Calculations on PdNiGeSi (space group Pmc21) (-2.4% uniaxial strain along [100]) with PBE yield a theoretical band-gap energy of 0.00 eV.

With rev-vdW-DF2, we obtain for MnPbCl6 (space group R3) (on the lattice of MnGeCl6) a theoretical band-gap energy of 1.11 eV.

Calculations on ZnAl2S4 (space group Fd-3m) (+0.8% uniaxial strain along [110]) with PBE+rVV10L yield a theoretical band-gap energy of 2.34 eV. When unstrained ZnAl2S4 (Fd-3m) is measured, the band gap is 3.5 eV (single crystal, 300 K, optical absorption edge).

Calculations on CuInO (space group P2/c) (under uniaxial strain of +1.5% in the [100] direction) with vdW-DF-cx yield a theoretical band-gap energy of 0.00 eV.

Calculations on an ultrathin sheet of BN with PBE0@PBE yield a theoretical band-gap energy of 6.33 eV.

With HSE06, we obtain for ordered PbZr<sub>0.5</sub>Hf<sub>0.5</sub>O<sub>3</sub> (space group Fm-3m) (cell parameters taken from Pb<sub>2</sub>ZrTiO<sub>6</sub>) a theoretical band-gap energy of 3.48 eV.

Calculations on LaCeMg<sub>2</sub> (space group Fm-3m) (+1% (001) biaxial strain) with PBEsol yield a theoretical band-gap energy of 0.00 eV.

Calculations on WO<sub>3</sub> (space group Pm-3m) with WC yield a theoretical band-gap energy of 0.57 eV. Experimentally, WO3 (P21/c) has a band gap of 2.6 eV (bulk).

Calculations on ordered Cd<sub>0.4</sub>Zn<sub>0.6</sub>S<sub>0.8</sub>Se<sub>0.2</sub> (space group R3m) with PBE yield a theoretical band-gap energy of 1.58 eV.

Calculations on In<sub>4</sub>C<sub>2</sub>Sn (space group R3m) (+3% (0001) biaxial strain) with rev-vdW-DF2 yield a theoretical band-gap energy of 0.00 eV.

With r2SCAN, we obtain for SnCdO<sub>3</sub> (space group R32) (+3% (11-20) biaxial strain) a theoretical band-gap energy of 0.69 eV. When unstrained SnCdO3 (Pnma) is measured, the band gap is 3.0 eV (powder).

Calculations on SnO<sub>2</sub> (space group P6<sub>2</sub>22) with HSE06 yield a theoretical band-gap energy of 3.67 eV. Experimentally, SnO2 (tetragonal, P42/mnm) has a band gap of 3.6 eV.